HfRhPb (Pnma) by r2SCAN → lattice parameter a 6.947 Å, length of lattice vector b 4.267 Å, cell length c 8.180 Å, crystallographic density Dx 13.38 g/cm3, nearest-neighbor distance averaged over all atoms 2.749 Å, d_min(Hf–first shell) 2.729 Å
TiRh4Zn2Ge (P4/mmm), ordered P4/mmm structure with 67% unlike-atom pairs by r2SCAN → lattice parameter a 4.260 Å, cell length c 6.007 Å, crystallographic density Dx 10.10 g/cm3, nearest-neighbor distance averaged over all atoms 2.599 Å
Pb3SSe2 (P-3m1), (0001) in-plane biaxial strain of +1.5% by r2SCAN → lattice parameter a 4.386 Å, cell length c 10.41 Å, crystallographic density Dx 7.769 g/cm3, nearest-neighbor distance averaged over all atoms 3.058 Å, d_min(S–first shell) 3.021 Å, distance from S to its farthest first-shell neighbor 3.021 Å
ZrTa3C4 (C2/m), uniaxial strain ε = -0.8% along [100] by r2SCAN → lattice parameter a 10.53 Å, length of lattice vector b 3.202 Å, cell length c 5.548 Å, crystallographic density Dx 12.30 g/cm3, nearest-neighbor distance averaged over all atoms 2.232 Å, d_min(Zr–first shell) 2.303 Å
Sr9Cd4Bi9 (Pbam), (010) in-plane biaxial strain of -1% by r2SCAN → lattice parameter a 13.22 Å, length of lattice vector b 23.77 Å, cell length c 4.863 Å, crystallographic density Dx 6.776 g/cm3, nearest-neighbor distance averaged over all atoms 3.148 Å, d_min(Cd–first shell) 2.936 Å; vs lab value: unstrained Sr9Cd4Bi9 (Ca9Mn4Bi9 type, Pbam): density = 6.8 g/cm³ (X-ray diffraction)
OsTlCl6 (R-3m) by PBEsol → lattice parameter a 9.411 Å, cell length c 8.047 Å, crystallographic density Dx 4.902 g/cm3, nearest-neighbor distance averaged over all atoms 2.415 Å
CoPt2Cu2Al (Fmm2), under 6 GPa by PBEsol → lattice parameter a 4.625 Å, length of lattice vector b 7.695 Å, cell length c 8.724 Å, crystallographic density Dx 12.90 g/cm3, nearest-neighbor distance averaged over all atoms 2.385 Å, d_min(Pt–first shell) 2.530 Å
ZnTe (zinc telluride) (P63mc), initialized in form 1 of P63mc by r2SCAN → lattice parameter a 4.318 Å, cell length c 21.23 Å, crystallographic density Dx 5.611 g/cm3, nearest-neighbor distance averaged over all atoms 2.645 Å, shortest interatomic distance involving Zn 2.644 Å; vs lab value: ZnTe (cubic, F-43m): density = 5.636 g/cm³ (single crystal, 298 K)
MgZr2Pt9 (P4/mmm), (110) in-plane biaxial strain of -1% by r2SCAN → lattice parameter a 3.999 Å, cell length c 11.79 Å, crystallographic density Dx 17.28 g/cm3, nearest-neighbor distance averaged over all atoms 2.786 Å, d_min(Zr–first shell) 2.778 Å, distance from Zr to its farthest first-shell neighbor 2.856 Å
LaInS2 (R-3m), under 1 GPa by HSE06 → lattice parameter a 4.215 Å, cell length c 22.13 Å, crystallographic density Dx 4.649 g/cm3, nearest-neighbor distance averaged over all atoms 2.973 Å, d_min(In–first shell) 3.243 Å, distance from In to its farthest first-shell neighbor 3.243 Å
SnHgZn2S4 (I-42m) by HSE06 → lattice parameter a 5.703 Å, cell length c 12.02 Å, crystallographic density Dx 4.913 g/cm3, nearest-neighbor distance averaged over all atoms 2.453 Å, d_min(Zn–first shell) 2.382 Å, distance from Zn to its farthest first-shell neighbor 2.382 Å
PbH3Cl (Cmc21), under 1 GPa by HSE06+D3 → lattice parameter a 7.401 Å, length of lattice vector b 5.536 Å, cell length c 8.377 Å, crystallographic density Dx 4.754 g/cm3, nearest-neighbor distance averaged over all atoms 1.906 Å, average of the 3 shortest interatomic distances from the Pb site 1.727 Å
ZnP2 (zinc diphosphide) (Pna21), under 20 GPa by HSE06 → lattice parameter a 8.812 Å, length of lattice vector b 4.827 Å, cell length c 4.690 Å, crystallographic density Dx 4.240 g/cm3, nearest-neighbor distance averaged over all atoms 2.126 Å, d_min(P–first shell) 2.089 Å; vs lab value: ZnP2 (phase not stated) at ambient pressure: density = 3.51 g/cm³
MnPtAg2 (P4/mmm), at 2.5 GPa by r2SCAN → lattice parameter a 3.902 Å, cell length c 4.165 Å, crystallographic density Dx 12.20 g/cm3, nearest-neighbor distance averaged over all atoms 2.759 Å, average of the 12 shortest interatomic distances from the Ag site 2.822 Å
LaNiO2 (P4/mmm), under 10 GPa by r2SCAN → lattice parameter a 3.884 Å, cell length c 3.291 Å, crystallographic density Dx 7.679 g/cm3, nearest-neighbor distance averaged over all atoms 2.093 Å, d_min(La–first shell) 2.545 Å, distance from La to its farthest first-shell neighbor 2.545 Å; vs lab value: LaNiO2 (infinite-layer tetragonal, P4/mmm) at ambient pressure: a = 3.958, c = 3.363 Å (300 K, powder XRD)
Ti2V2CN3 (Cmmm) by r2SCAN → lattice parameter a 5.927 Å, length of lattice vector b 8.385 Å, cell length c 2.965 Å, crystallographic density Dx 5.671 g/cm3, nearest-neighbor distance averaged over all atoms 2.061 Å
Rh5Cu2 (Immm) by r2SCAN → lattice parameter a 2.685 Å, length of lattice vector b 3.726 Å, cell length c 18.46 Å, crystallographic density Dx 11.54 g/cm3, nearest-neighbor distance averaged over all atoms 2.627 Å, d_min(Rh–first shell) 2.622 Å
Ca2Pd6Ga (C2/m), +2% uniaxial strain along [100] by r2SCAN → lattice parameter a 9.902 Å, length of lattice vector b 5.642 Å, cell length c 6.060 Å, crystallographic density Dx 8.010 g/cm3, nearest-neighbor distance averaged over all atoms 2.582 Å, d_min(Pd–first shell) 2.462 Å
MgHg2ZnTe4 (Pmm2), uniaxial strain ε = -3% along [001] by HSE06 → lattice parameter a 4.600 Å, length of lattice vector b 9.232 Å, cell length c 6.218 Å, crystallographic density Dx 6.296 g/cm3, nearest-neighbor distance averaged over all atoms 2.732 Å, d_min(Te–first shell) 2.659 Å
YNbN2 (P63/mmc) by r2SCAN → lattice parameter a 3.188 Å, cell length c 11.06 Å, crystallographic density Dx 7.155 g/cm3, nearest-neighbor distance averaged over all atoms 2.280 Å
Ti4RuFe3 (I4/mmm), under 2 GPa by r2SCAN → lattice parameter a 4.196 Å, cell length c 23.75 Å, crystallographic density Dx 7.306 g/cm3, nearest-neighbor distance averaged over all atoms 2.561 Å, d_min(Ru–first shell) 2.584 Å, distance from Ru to its farthest first-shell neighbor 2.585 Å
La2YScO6 (P21/c), (001) in-plane biaxial strain of -0.8% by HSE06 → lattice parameter a 5.711 Å, length of lattice vector b 5.896 Å, cell length c 10.10 Å, crystallographic density Dx 5.979 g/cm3, nearest-neighbor distance averaged over all atoms 2.174 Å, d_min(Y–first shell) 2.218 Å
NbW3S5Te3 (P3m1), (0001) in-plane biaxial strain of +3% by r2SCAN+D3(BJ) → lattice parameter a 3.435 Å, cell length c 25.63 Å, crystallographic density Dx 7.530 g/cm3, nearest-neighbor distance averaged over all atoms 2.528 Å, d_min(W–first shell) 2.441 Å, distance from W to its farthest first-shell neighbor 2.727 Å
SnSe (tin selenide), isolated sheet by PBEsol → lattice parameter a 4.238 Å, length of lattice vector b 4.239 Å, nearest-neighbor distance averaged over all atoms 2.688 Å, thickness d from the bottommost to the topmost atom 2.709 Å
orthorhombic CaZrO3 (Pnma) by PBEsol → lattice parameter a 5.746 Å, length of lattice vector b 7.973 Å, cell length c 5.551 Å, crystallographic density Dx 4.683 g/cm3, nearest-neighbor distance averaged over all atoms 2.134 Å; vs lab value: a = 4.02 Å (perovskite, on the paper's own axes), density = 4.621 g/cm³ (perovskite type, X-ray cell volume)
C4H2N2O4 (P21/c), under 3 GPa by r2SCAN+D3(BJ) → lattice parameter a 4.817 Å, length of lattice vector b 8.429 Å, cell length c 6.163 Å, crystallographic density Dx 2.253 g/cm3, nearest-neighbor distance averaged over all atoms 1.151 Å, d_min(C–first shell) 1.209 Å; vs lab value: C4H2N2O4 (P21/c): a = 5.163 Å (single crystal, 293 K, single-crystal X-ray diffraction, on the paper's own axes)
B2 NiMn by PBEsol → lattice parameter a 2.869 Å, crystallographic density Dx 7.991 g/cm3, nearest-neighbor distance averaged over all atoms 2.485 Å; vs lab value: a = 2.98 Å (diffraction)
C8H14O4 (P1), under 0.5 GPa by rVV10 → lattice parameter a 5.536 Å, length of lattice vector b 6.024 Å, cell length c 6.485 Å, crystallographic density Dx 1.421 g/cm3, nearest-neighbor distance averaged over all atoms 1.104 Å, d_min(C–first shell) 1.097 Å
NiGe2 (nickel digermanide) (C2/m), uniaxial strain ε = +3% along [100] by r2SCAN → lattice parameter a 8.552 Å, length of lattice vector b 3.624 Å, cell length c 6.965 Å, crystallographic density Dx 7.446 g/cm3, nearest-neighbor distance averaged over all atoms 2.450 Å, d_min(Ni–first shell) 2.409 Å
AuVF6 (R-3), uniaxial strain ε = +2% along [0001] by HSE06 → lattice parameter a 5.422 Å, cell length c 15.26 Å, crystallographic density Dx 4.640 g/cm3, nearest-neighbor distance averaged over all atoms 1.870 Å, d_min(Au–first shell) 2.487 Å, distance from Au to its farthest first-shell neighbor 2.487 Å
C23H12F3NO6S4 (P-1) by rVV10 → lattice parameter a 7.918 Å, length of lattice vector b 7.946 Å, cell length c 18.22 Å, crystallographic density Dx 1.778 g/cm3, nearest-neighbor distance averaged over all atoms 1.266 Å; vs lab value: a = 7.927, b = 8.443, c = 18.761 Å (single crystal, 300 K, single-crystal X-ray diffraction, on the paper's own axes)
Ti2Al3Pt3 (R-3m) by r2SCAN → lattice parameter a 5.569 Å, cell length c 27.22 Å, crystallographic density Dx 10.38 g/cm3, nearest-neighbor distance averaged over all atoms 2.650 Å